Calculated properties

At the r2SCAN meta-GGA level, Al6CuAgCo2 (space group P3m1) (at 3 gigapascals) shows a cell length a of 4.046 Å, a lattice parameter c of 10.08 Å, a ρ of 5.242 g cm⁻³, an average nearest-neighbor distance ⟨d_NN⟩ of 2.383 Å, a shortest bond length from Co to its first coordination sphere of 2.320 Å and a distance from Co to its farthest first-shell neighbor of 2.769 Å.
According to HSE06 hybrid DFT, HfSrBaS4 (space group I4mm) has a cell length a of 4.926 Å, a lattice parameter c of 15.40 Å, a ρ of 4.724 g cm⁻³ and an average nearest-neighbor distance ⟨d_NN⟩ of 2.633 Å.
According to r²SCAN+D3(BJ), C2H5N3O3 (space group Cc) (at 2 GPa) has a cell length a of 9.311 Å, a unit cell dimension b of 3.374 Å, a lattice parameter c of 12.46 Å, a ρ of 2.033 g cm⁻³, an average nearest-neighbor distance ⟨d_NN⟩ of 1.088 Å and a shortest bond length from O to its first coordination sphere of 1.023 Å. In the lab, C2H5N3O3 (Cc) shows a = 9.397, b = 3.673, c = 12.751 Å (single crystal, 77 K, single-crystal X-ray diffraction, on the paper's own axes).
At the r2SCAN meta-GGA level, tetragonal MoFeSr2O6 (space group I4/m) shows a cell length a of 5.566 Å, a lattice parameter c of 7.939 Å, a ρ of 5.713 g cm⁻³ and an average nearest-neighbor distance ⟨d_NN⟩ of 2.089 Å. When it is measured, a = 5.58, c = 7.9 Å (double perovskite) and the density is 5714 kg/m³ (tetragonal double perovskite).